Calculations on HfS₃ (hafnium sulfide) (P2₁/m, no. 11) (+3.6% shear, axes [100] and [010]) with HSE06+D3 yield a lowest optical-branch frequency at the BZ center (negative for an imaginary mode) of 69.61 cm^-1.
Calculations on La₆FeRuBi₂ intermetallic (R3m, no. 160) with HSEsol+SOC yield an atomic volume of 30 A^3/atom.
Calculations on Ti6Ga2C (P4/mmm) with DFT-PBEsol (remark: without LO-TO splitting) yield a highest Γ-point phonon frequency of 724 cm^-1.
With hybrid DFT (HSE06), we obtain for BePb₃S₄ (beryllium lead sulfide) (C2/m, no. 12) an incompressibility of 26 GPa.
With hybrid DFT (HSE06), we obtain for SrZnP (strontium zinc phosphide) (C2/m, no. 12) a calculated min. direct gap of 1.345 eV.
Calculations on NbNi6Al (P-6m2) with SevenNet-l3i5 (machine-learned potential) yield a lowest optical-branch frequency at the BZ center (negative for an imaginary mode) of 117.1 cm^-1.
Calculations on Ta₂NbSi₃C₆ (P3m1, no. 156) with DFT (r2SCAN) yield an atomic volume of 12 A^3/atom.
With hybrid DFT (HSE06), we obtain for ErMnFe₄ intermetallic (F4̄3m, no. 216) a density of electronic states g(E) within roughly 0.2 eV on either side of the Fermi level of 0.641 states/eV per atom, a spin polarization near E_F of -70.67 % and a maximum site-projected spin moment of 3.933 μ_B.
Calculations on Na₃Ca₃AsSb₂ (P6̄2m, no. 189) with DFT-PBEsol yield an atomic volume of 27 A^3/atom.
Calculations on Zn2Sn2As3Sb (C2) (-0.8% biaxial strain in the (001) plane) with PET-MAD-S 1.6 (machine-learned potential) yield a total energy per atom referenced to zero strain of 1.082 meV per atom and an average in-plane stress (σ_xx + σ_yy)/2 (tensile > 0) of -0.810 GPa.
With PBEsol+D3, we obtain for Na₂CaZnF₆ (sodium calcium zinc fluoride) (Fm3̄m, no. 225) an orientationally averaged effective hole mass (harmonic average) of 1.979 m0.
With DFT-PBEsol, we obtain for In₂GaN₃ (indium gallium nitride) (P3̄m1, no. 164) (-1% (0001) biaxial strain) a lattice strain perpendicular to the (0001) planes of 0.504 %.
With DFT (LDA), we obtain for ordered Si₀.₅Ge₀.₅S₂ (I4₁/a, no. 88) an atomic volume of 20 A^3/atom.
Calculations on Mg₂Cd₃S₄Se (R3m, no. 160) with DFT (r2SCAN) yield a formation energy from the elements of -1.1 eV/atom.
Calculations on Sc6AlSn (P4/mmm) with DFT-PBEsol yield an incompressibility of 69 GPa.
With HSE12s, we obtain for ZnY₃N (zinc yttrium nitride) (Pmmm, no. 47) an atomic volume of 22 A^3/atom.
Calculations on Ni₂CuZn intermetallic (C2/m, no. 12) (constrained to the Ir₂CuZn lattice) with LDA (VWN) yield a magnetic moment of 0.0 μ_B/atom.
With DFT (r2SCAN), we obtain for Hf₂SiAs₃ (P4̄m2, no. 115) a formation energy from the elements of -0.8 eV/atom.
With hybrid DFT (HSE06), we obtain for ordered Sc₀.₇₅Al₀.₂₅N (Pm3̄m, no. 221) (-2.25% axial strain in the [001] direction) a calculated min. direct gap of 1.341 eV, a total energy per atom referenced to zero strain of 6.778 meV per atom and a uniaxial normal stress (compression negative) of -9.200 GPa.
Calculations on perovskite KTaO₃ (-2% axial strain in the [111] direction) with DFT (LDA) yield a calculated min. direct gap of 2.620 eV. Measurements on unstrained KTaO3 (Pm-3m) find a smallest direct gap of 4.35 eV (single crystal, spectroscopic ellipsometry).
With DFT-PBEsol, we obtain for ScCu₅ intermetallic (P6/mmm, no. 191) a density of electronic states g(E) within roughly 0.2 eV on either side of the Fermi level of 0.585 states/eV per atom, an arithmetic mean of the Voigt and Reuss shear moduli of 55.38 GPa, an E_Hill of 146.3 GPa, a c11 of 204.2 GPa, a c12 of 98.02 GPa and a c13 of 96.22 GPa.
Calculations on SrCaNI (P3̄m1, no. 164) with DFT-PBEsol (remark: without LO-TO splitting) yield a highest Γ-point phonon frequency of 438 cm^-1.
With TM, we obtain for Sr₄Sb₂O (I4mm, no. 107) (remark: doubtful) an atomic volume of 30 A^3/atom.
With DFT (r2SCAN), we obtain for Ca₂Au₃Ga intermetallic (Pmm2, no. 25) (constrained to the Ba₂Au₃Ga lattice) (remark: without LO-TO splitting) a highest Γ-point phonon frequency of 154 cm^-1.
Calculations on W2MoAl (P42/mmc) with DFT (r2SCAN) yield a cell parameter a of 4.986 Å, a unit-cell parameter c of 4.917 Å, a density of 13.33 g/cm³ and a mean distance to the closest neighbouring atom of 2.548 Å.
Calculations on D1a WNi₄ with BEEF-vdW yield a density of electronic states g(E) within roughly 0.4 eV on either side of the Fermi level of 1.056 states/eV per atom.
Calculations on Mo2PtS6 (C2/m) with r2SCAN+rVV10 yield a formation energy from the elements of -0.7 eV/atom.
With DFT-PBEsol, we obtain for ordered W₀.₅Mo₀.₅Pt (Pmm2, no. 25) a density of electronic states g(E) within roughly 0.2 eV on either side of the Fermi level of 0.714 states/eV per atom, a Fermi-surface average of v_F of 3.712 10⁵ m/s, an arithmetic mean of the Voigt and Reuss shear moduli of 161.2 GPa, an E_Hill of 413.4 GPa, a Drude plasma energy ħω_p averaged over directions of 5.017 eV and a direction-averaged ρλ of 9.697 10⁻¹⁶ Ω m².
With DFT (r2SCAN), we obtain for MgAlB₄ (magnesium aluminum boride) (Immm, no. 71) a bulk resistivity at room temperature of 4 μΩ·cm.
With SevenNet-l3i5 (machine-learned potential), we obtain for MnSiAl (P4₂/mmc, no. 131) (remark: without LO-TO splitting) a highest Γ-point phonon frequency of 447 cm^-1.
Calculations on YIrNiP₂ (yttrium iridium nickel phosphide) (I4̄m2, no. 119) with DFT (LDA) yield an atomic volume of 14 A^3/atom.
With DFT-PBEsol, we obtain for TaNiAl intermetallic (Imma, no. 74) (constrained to the TaAgAl lattice) (remark: without LO-TO splitting) a highest Γ-point phonon frequency of 438 cm^-1.